First-principles data

rs-AlN with 12.5 cation% B and 12.5 cation% Y, stress-free, one quasi-random Al36B6Y6N48 cell by r2SCAN+rVV10 (remark: not checked against measurements) -> lattice constant a 4.218 Å
Ca/Si co-substituted wurtzite AlN with cation-site fractions of 8.33% Ca and 8.33% Si, (0001) film at +2% biaxial strain, one quasi-random Al40Ca4Si4N48 cell by r2SCAN+rVV10 (remark: not checked against measurements) -> lattice constant a 3.204 Å, lattice constant c 4.964 Å
rutile TiO2, (110) film at +0.5% biaxial strain, space group Ima2, the ideal rutile cell's axes a ≤ b by PBEsol (remark: not checked against measurements) -> a 4.597 Å, cell parameter along the b axis 4.597 Å, lattice parameter c 2.954 Å, V/f.u. 31.22 Å^3, max(abs(α − 90°), abs(β − 90°), abs(γ − 90°)) 0.5 deg
TiO₂/HfO₂ superlattice (rutile phase, (001) stacking), 7 and 1 cation planes in turn, stress-free, space group Pmna, the ideal rutile cell's axes a ≤ b by r2SCAN+rVV10 (remark: not checked against measurements) -> a 4.619 Å, cell parameter along the b axis 4.619 Å, lattice parameter c 2.988 Å, V/f.u. 31.87 Å^3, max(abs(α − 90°), abs(β − 90°), abs(γ − 90°)) 0.5 deg
orthorhombic Ni₂TaTeSe (space group Pnma), axes b < a < c by r2SCAN (remark: without dispersion, so weakly bound layers or chains may lie too far apart) -> a 6.471 Å, unit-cell edge length b 3.490 Å, lattice parameter c 17.220 Å
perovskite SrTiO3 with 1 Zn for Sr in 8 formula units, stress-free, space group Amm2, pseudocubic axes a ≤ b ≤ c by PBEsol (remark: not checked against measurements) -> a 3.834 Å, cell parameter along the b axis 3.922 Å, lattice parameter c 3.922 Å, V/f.u. 58.99 Å^3, mean interoctahedral B–X–B bond angle 164.6 deg, max(abs(α − 90°), abs(β − 90°), abs(γ − 90°)) 0.9 deg
tetragonal PdTa (space group P4/nmm) by RPBE -> a 3.331 Å, lattice parameter c 6.147 Å
C14 Ir₂Mg by r2SCAN -> a 5.165 Å, lattice parameter c 8.394 Å [observed: a = 5.169, c = 8.385 Å (diffraction)]
hexagonal CoZr₆As₂ (space group P6̄2m) by r2SCAN -> a 7.508 Å, lattice parameter c 3.571 Å
rutile-structured TiO₂, (100) film strained 50% of the way to the lattice of MoO2, space group Pnnm, the ideal rutile cell's axes by LDA (remark: not checked against measurements) -> a 4.524 Å, cell parameter along the b axis 4.683 Å, lattice parameter c 2.838 Å, V/f.u. 30.07 Å^3
wurtzite GaN with Ca on 33.3% of the cation sites and Ta on 16.7% of the cation sites, stress-free, one quasi-random Ga24Ca16Ta8N48 cell by HSE06 (remark: not checked against measurements) -> lattice constant a 3.468 Å, lattice constant c 5.405 Å
vacancy-compensated layered hexagonal Al₀.₆₇Sc₀.₃₃N (buckling fixed at zero, 12.5 cation% Zn, 4.17% of N sites vacant), stress-free, one quasi-random Al26Sc16Zn6N46 cell by r2SCAN+rVV10 (remark: not checked against measurements) -> lattice constant a 3.464 Å, lattice constant c 4.293 Å
vacancy-compensated layered hexagonal GaN (buckling fixed at zero, 6.25 cation% Mg, 2.08% of N sites vacant), stress-free, one quasi-random Ga45Mg3N47 cell by r2SCAN (remark: not checked against measurements) -> lattice constant a 3.336 Å, lattice constant c 4.657 Å
Mg-Hf co-doped h-BN-like GaN (12.5% Mg, 12.5% Hf of cation sites), constrained to be planar, stress-free, one quasi-random Ga36Mg6Hf6N48 cell by r2SCAN (remark: not checked against measurements) -> lattice constant a 3.394 Å, lattice constant c 4.650 Å
Y-doped layered hexagonal Al₀.₈₃Sc₀.₁₇N (12.5% of cation sites, layers held flat), stress-free, one quasi-random Al34Sc8Y6N48 cell by PBEsol (remark: not checked against measurements) -> lattice constant a 3.455 Å, lattice constant c 4.338 Å
TiO₂:Ga,Cl (rutile, 2 Ga_Ti + 2 Cl_O in 8 f.u.), lowest arrangement found, stress-free, space group Cm, the ideal rutile cell's axes a ≤ b by r2SCAN+rVV10 (remark: not checked against measurements) -> a 4.865 Å, cell parameter along the b axis 4.865 Å, lattice parameter c 2.977 Å, V/f.u. 34.85 Å^3, max(abs(α − 90°), abs(β − 90°), abs(γ − 90°)) 8.5 deg
Zn-doped polar orthorhombic Hf₀.₅Zr₀.₅O₂ (Pca2₁) with Zn on 6.25% of cation sites and charge-compensating vacancies on 3.12% of O sites, stress-free, one quasi-random Hf15Zr15Zn2O62 cell by PBEsol (remark: not checked against measurements) -> lattice constant a 5.219 Å, unit-cell edge b 5.038 Å, lattice constant c 5.073 Å
Sr-doped polar orthorhombic Hf₀.₅Zr₀.₅O₂ (Pca2₁) with Sr on 6.25% of cation sites and charge-compensating vacancies on 3.12% of O sites, (111) film at -2% biaxial strain, one quasi-random Hf15Zr15Sr2O62 cell by PBEsol (remark: not checked against measurements) -> lattice constant a 5.224 Å, unit-cell edge b 5.020 Å, lattice constant c 5.088 Å
rock salt GaN with Zn on 4.17% of the cation sites and Ti on 4.17% of the cation sites, stress-free, one quasi-random Ga44Zn2Ti2N48 cell by LDA (remark: not checked against measurements) -> lattice constant a 4.189 Å
bulk rock-salt TiC, stress-free by r2SCAN+rVV10 (remark: not checked against measurements) -> lattice constant a 4.319 Å
zinc blende Al0.75Sc0.25N with Zn on 8.33% of the cation sites and O on 8.33% of the anion sites, stress-free, one quasi-random Al32Sc12Zn4N44O4 cell by LDA (remark: not checked against measurements) -> lattice constant a 4.468 Å
Ca-Si co-doped h-BN-like GaN (4.17% Ca, 4.17% Si of cation sites), constrained to be planar, stress-free, one quasi-random Ga44Ca2Si2N48 cell by r2SCAN+rVV10 (remark: not checked against measurements) -> lattice constant a 3.324 Å, lattice constant c 4.659 Å
polar orthorhombic (Pca21) HfO2 with Al on 6.25% of the cation sites and Ta on 6.25% of the cation sites, (001) film at 0% biaxial strain, one quasi-random Hf28Al2Ta2O64 cell by LDA (remark: not checked against measurements) -> lattice constant a 5.178 Å, unit-cell edge b 4.941 Å, lattice constant c 4.976 Å
wurtzite GaN:Ge with 18.8% cation-site substitution and 6.25% of cation sites vacant for charge compensation, stress-free, one quasi-random Ga36Ge9N48 cell by PBEsol (remark: not checked against measurements) -> lattice constant a 3.174 Å, lattice constant c 5.172 Å
Sc-doped layered hexagonal AlN (27.1% of cation sites, layers held flat), clamped to the wurtzite phase's (0001) plane at 0% biaxial strain, one quasi-random Al35Sc13N48 cell by r2SCAN (remark: not checked against measurements) -> lattice constant a 3.231 Å, lattice constant c 4.486 Å
a (110) superlattice of rock-salt MgO and BeO, 7 and 1 cation planes in turn, stress-free, space group Pm, pseudocubic axes a ≤ b by PBEsol (remark: not checked against measurements) -> a 4.176 Å, cell parameter along the b axis 4.176 Å, lattice parameter c 4.228 Å, V/f.u. 18.43 Å^3, max(abs(α − 90°), abs(β − 90°), abs(γ − 90°)) 0.8 deg
rs-ZnO with 4.17 cation% Li and 4.17 cation% In, stress-free, one quasi-random Zn44Li2In2O48 cell by PBEsol (remark: not checked against measurements) -> lattice constant a 4.278 Å
wurtzite AlN alloyed with Dy at 33.3% of the cation sites, stress-free, one quasi-random Al32Dy16N48 cell by LDA (remark: not checked against measurements) -> lattice constant a 3.319 Å, lattice constant c 5.133 Å
wurtzite GaN alloyed with Er at 16.7% of the cation sites, stress-free, one quasi-random Ga40Er8N48 cell by r2SCAN+rVV10 (remark: not checked against measurements) -> lattice constant a 3.278 Å, lattice constant c 5.240 Å
ZrO₂:(Lu,Nb) in the polar Pca2₁ phase, on 3.12% and 3.12% of cation sites respectively, stress-free, one quasi-random Zr30LuNbO64 cell by HSE06 (remark: not checked against measurements) -> lattice constant a 5.271 Å, unit-cell edge b 5.058 Å, lattice constant c 5.085 Å
Li/P co-substituted wurtzite AlN with cation-site fractions of 16.7% Li and 16.7% P, stress-free, one quasi-random Al32Li8P8N48 cell by r2SCAN+rVV10 (remark: not checked against measurements) -> lattice constant a 3.092 Å, lattice constant c 4.920 Å
wurtzite ZnO alloyed with Ca at 25% of the cation sites, stress-free, one quasi-random Zn36Ca12O48 cell by r2SCAN (remark: not checked against measurements) -> lattice constant a 3.378 Å, lattice constant c 5.229 Å